Ra (Im-3m): theory against experiment

Volume
- calculated, DFT-r2SCAN: 72.65 Å³/atom
- calculated, PET-MAD-S 1.6 (machine-learned potential): 75.6 Å³/atom
- calculated, DFT-PBEsol: 64.91 Å³/atom
- calculated, r²SCAN+SOC: 72.31 Å³/atom
- lab: 68.22 Å³/atom (diffraction)

Cohesive energy
- calculated, DFT-r2SCAN: 1.46 eV/atom
- lab: 38.2 kcal/mol, or 1.66 eV per atom
- lab: 159 kJ/mol, or 1.65 eV per atom (sublimation enthalpy at 298 K)
- lab: 159 kJ/mol, or 1.648 eV per atom (0 K)
- lab: 161.9 kJ/mol, or 1.678 eV per atom (298 K, standard enthalpy of atomisation)

Density
- calculated, DFT-r2SCAN: 5.17 g/cm³
- lab: 5.5 g/cm³ (bcc, 293 K)
- lab: 5.501 g/cm³

Lattice constant a
- calculated, DFT-r2SCAN: 5.262 Å
- lab: 5.148 Å (cI2, 298 K)
- lab: 5.15 Å (bcc)